Computed values

rev-vdW-DF2 predicts that a neutral Te monovacancy (V_Te) (next to 3 Ge and 3 Y) in Ge₂Y₂Te₅ (space group P3̄m1) (calculated in a cell of 36 atoms) has a mean radial displacement of the defect's first coordination shell (positive outward) of -0.234 Å and a displacement d_max of the most displaced host atom of 0.597 Å.
PET-OMat-S+D3(BJ) (machine-learned potential) predicts that Si substituting for Sb (Si_Sb) in B₂AsSb (space group R3m) (1 in every 7 substituted) has a substitutional energy of -0.86 eV.
AM05 predicts that a neutral Sn monovacancy (V_Sn) in SnSi₃ (space group R3m) (28-atom simulation cell, Si-rich chemical potentials) has an E_form of 2.91 eV.
PBEsol predicts that BaNb₃O₆ (space group R3m) has an a-axis length of 12.15 Å and a unit-cell parameter c of 2.854 Å. In experiments on it, a = 11.433, c = 3.495 Å (diffraction).
PBEsol predicts that chalcopyrite silver gallium telluride has an a-axis length of 6.262 Å, a unit-cell parameter c of 12.14 Å, a ρ of 6.038 g cm⁻³, a mean nearest-neighbour distance of 2.662 Å and a separation of the closest pair of atoms of 2.639 Å. In experiments on it, a = 6.301, c = 11.96 Å (chalcopyrite, 298 K) and the density is 6.05 g/cm³ (chalcopyrite, X-ray).
PBEsol gives the (1 0 0) surface of Ti₂SiGe (space group C2/m) (8.7-Å-thick slab) an electronic DOS in a window of about ±0.2 eV centered on the Fermi energy of 0.758 states/eV per atom.
PET-MAD-S 1.6+D3(BJ) (machine-learned potential) predicts that the (112̄0) surface of CdSiN₂ (space group R3m) (4.7-Å-thick slab) has a surface energy of 1.06 J m-2.
PBE+D3(BJ) predicts that a sheet of Bi₂Te₂S (space group R3m) (1-layer-thick film) has a mean nearest-neighbour distance of 2.969 Å, a vertical distance between the top and bottom atoms of 7.315 Å and an a-axis length of 4.238 Å.
SevenNet-l3i5 (machine-learned potential) predicts that PtTe (space group R3̄m) (remark: doubtful: it includes the strain energy of another functional's geometry) has a formation energy of -0.36 eV atom⁻¹.
PBE predicts that a neutral Ge antisite on the N site (Ge_N) (site 6 of 8) in GeSi₅N₈ (space group Pm) (calculated in a cell of 28 atoms) (remark: doubtful) has a total spin magnetic moment of the cell of 0.500 μ_B and a maximum spin magnetic moment on a single atom of 0.055 μ_B.
PBE gives the (0 0 1) surface of TiTa₂Si₆ (space group C222) (6.6-Å-thick slab) a mean nearest-neighbour distance of 2.584 Å, a z_max − z_min of the slab's atomic positions of 4.473 Å and a separation of the closest pair of atoms of 2.554 Å.
PBE predicts that neutral O at an interstitial site (Oᵢ) in MoSi2-type FeAl₂ (27-site supercell, all Δμ = 0 relative to the elemental phases) (remark: doubtful: it includes the strain energy of another functional's geometry) has an E_form of -0.58 eV.
MACE-MPA-0+D3(BJ) (machine-learned potential) predicts that In₃GaAsP₃ (space group Pm) has a bulk elastic modulus of 70 GPa.
PBEsol predicts that Pb2SSe (space group R-3m) (under +1.5% of biaxial strain in the (0001) plane ({111} on the underlying cubic axes)) has an a-axis length of 4.308 Å and a unit-cell parameter c of 20.45 Å.
r2SCAN predicts that the (1 0 0) surface of WMoSi₄ (space group C2/m) (12.2-Å-thick slab) has an electronic DOS in a window of about ±0.2 eV centered on the Fermi energy of 0.415 states/eV per atom.
PBE gives NiCu₅ (space group C2/m) a volume per atom of 11.7 A^3/atom.
RPBE gives a (110) film of CoFe (thickness ≈ 8 Å, Ti substituted for the outermost Fe) (remark: doubtful) a net magnetic moment μ of 1.10 μ_B/atom.
PW91 gives a (001) film of dicopper antimonide (thickness ≈ 12 Å, Sn substituted for the outermost Sb) a calculated VBM–CBM gap of 0.00 eV.
rev-vdW-DF2 gives a sheet of WMoTe₄ (space group C2/m) (1-layer-thick film) a mean nearest-neighbour distance of 2.730 Å, a vertical distance between the top and bottom atoms of 3.635 Å, an a-axis length of 3.532 Å and a b-axis length of 6.119 Å.
PBE predicts that rubidium graphite (space group P6/mmm) has an a-axis length of 4.974 Å, a unit-cell parameter c of 5.841 Å, a ρ of 2.408 g cm⁻³, a mean nearest-neighbour distance of 1.638 Å and a separation of the closest pair of atoms of 1.436 Å.
PBE0@PBE gives a sheet of orthorhombic germanium monosulfide (1-layer-thick film) an E_vac − E_CBM of 2.69 eV. As measured, GeS (Pnma) has an electron affinity of 4.11 eV (photoemission ionisation energy minus band gap).
PET-MAD-S 1.6 (machine-learned potential) predicts that a neutral Ti vacancy in TiMoPd2Si4 (space group P4/mmm) (32-atom cell, from the pure elements) has an E_form of 1.86 eV.
PBE gives a neutral In monovacancy (V_In) in InAlO₃ (space group R32) (calculated in a cell of 40 atoms) a total spin magnetic moment of the cell of 3 μ_B and a maximum spin magnetic moment on a single atom of 0.393 μ_B.
rSCAN gives the (112̄0) surface of Zn₂STe (space group P3m1) (8.1-Å-thick slab) a valence band maximum below the vacuum level of 5.76 eV.
PBE gives Ni substituting for Ag (Ni_Ag) in AgCuIn₄ (space group I422) (1 in every 4 substituted) an electronic DOS in a window of about ±0.4 eV centered on the Fermi energy of 0.412 states/eV per atom.
PBE predicts that TiCuAl₄ (space group I4/mmm) (remark: doubtful) has an electronic DOS in a window of about ±0.4 eV centered on the Fermi energy of 0.742 states/eV per atom.
PET-OMAD-S (machine-learned potential) predicts that GaAl₄P₃As₂ (space group Imm2) has a formation energy of -0.48 eV atom⁻¹.
PBEsol predicts that the (11-20) surface of InGaSbAs (space group P3m1) (8.6 Å film) has a surface energy of 0.32 J m-2.
LDA predicts that the (0 1 0) surface of monoclinic sodium hydroxide (5.1-Å-thick slab) has a valence band maximum below the vacuum level of 4.50 eV.
PBEsol predicts that the (112̄0) surface of GaAlO₃ (space group R3c) (9.8-Å-thick slab) has a calculated direct gap Eg,dir of 2.266 eV. Experimentally, GaAlO3 (alloy, R-3c) has a band gap of 6.45 eV (film, XPS energy-loss onset).
PBEsol predicts that Sn substituting for In in Al3In (space group R-3m) (under -1.5% of biaxial strain in the (111) plane, 11.1% Sn) has an electronic DOS in a window of about ±0.4 eV centered on the Fermi energy of 0.440 states/eV per atom.
r²SCAN+D3(BJ) gives γ-gallium selenide a calculated widest DOS gap near the Fermi level EF of 1.422 eV and a calculated E_LUMO − E_HOMO of 1.422 eV. Measurements on GaSe (R3m) find a band gap of 2.0 eV.